formula; space group; case; lab value; theory; result
Ta4N5; I4/m; compare: mixture; -; LDA; "LDA equilibrium volume 10.81 Å³/atom; LDA formation energy -1.475 eV per atom"
SnSO4; Pnma; compare: mixture; volume = 13.87 Å³/atom (diffraction), formation enthalpy = -887 kJ/mol, or -1.532 eV/atom (298.15 K); LDA; "LDA equilibrium volume 12.97 Å³/atom; LDA formation energy -1.678 eV per atom"
K2B3C13; P6/mmm; compare: mixture; -; LDA; "LDA equilibrium volume 12.82 Å³/atom; LDA formation energy -0.068 eV per atom"
Lu2Hf2N; P-3m1; compare: mixture; -; LDA; "LDA equilibrium volume 18.80 Å³/atom; LDA formation energy -0.800 eV per atom; maximum atomic moment m_max within the LDA 0.00 μ_B"
Ba3Nb8HO13; Cmmm; compare: mixture; -; LDA; "LDA equilibrium volume 12.80 Å³/atom; LDA formation energy -2.730 eV per atom"
Mn3AlC; Pm-3m; compare: mixture; -; LDA; "LDA equilibrium volume 10.27 Å³/atom; LDA formation energy -0.168 eV per atom; maximum atomic moment m_max within the LDA 1.01 μ_B"
Mo5OsSi12; C2/m; compare: mixture; -; LDA; "LDA equilibrium volume 12.99 Å³/atom; LDA formation energy -0.521 eV per atom"
IrPd2Al2Bi; P4/nmm; compare: mixture; -; LDA; "LDA equilibrium volume 16.50 Å³/atom; LDA formation energy -0.716 eV per atom"
TaBe2C2; P-3m1; compare: mixture; -; LDA; "LDA equilibrium volume 8.26 Å³/atom; LDA formation energy -0.401 eV per atom"
Ca6Zn2As2Se5; R-3m; compare: mixture; -; LDA; "LDA equilibrium volume 22.68 Å³/atom; LDA formation energy -1.636 eV per atom"
Ca4Hf3Ta2N10; C2/m; compare: mixture; -; LDA; "LDA equilibrium volume 12.59 Å³/atom; LDA formation energy -1.740 eV per atom"
K3Au; Cmcm; compare: mixture; -; LDA; "LDA equilibrium volume 40.69 Å³/atom; LDA formation energy -0.110 eV per atom"